Crystal; Symmetry; System; measured; Theory; Cell volume per atom [Å³/atom]
K2SeBr6; Fm-3m; +1% uniaxial strain along [110]; unstrained K2SeBr6 (Fm-3m): volume = 30.91 Å³/atom (diffraction); LDA; 29.1
AlN; -; -; volume = 10.43 Å³/atom (diffraction); PBE+D3(BJ); 10.5
Mg2SiO4; I4/mmm; at 2.5 GPa; Mg2SiO4 (Pnma) at ambient pressure: volume = 10.37 Å³/atom (295 K, diffraction); PBE; 9.3
Al4Ga2PNAs4; C222; -; -; GFN1-xTB (tight binding); 20.2
TiGeO4; Cmmm; at 5 GPa; -; PBEsol; 9.7
YScAlInN4; Cm; +2.4% uniaxial strain along [001]; -; PET-MAD-S 1.6 (machine-learned potential); 12.2
NaTi2CAs; P4mm; -2.4% uniaxial strain along [100]; -; MACE-MPA-0 (machine-learned potential); 19.8
I; Fmmm; -; I (Cmce): volume = 42.63 Å³/atom (diffraction); r2SCAN+D3(BJ); 42.0
HfTaC2; R-3m; -; -; SevenNet-0 (machine-learned potential); 11.9
In3B2As5; R3m; -; -; PBEsol; 22.1
ScAg2Mg; Fm-3m; -3.6% biaxial strain in the (110) plane; -; PBE; 18.4
NiCoSi4; R-3m; -; -; PBE; 13.1
NaH; Fm-3m; -1% biaxial strain in the (001) plane; unstrained NaH (Fm-3m): volume = 14.53 Å³/atom (diffraction); LDA; 12.5
h-BN; -; -1.5% biaxial strain in the (0001) plane; unstrained BN (P63/mmc): volume = 9.04 Å³/atom (diffraction); r2SCAN+rVV10; 8.6
AgSe; F-43m; -; -; LDA; 24.1
GaAlNSb; P-6m2; -; -; RPBE; 21.6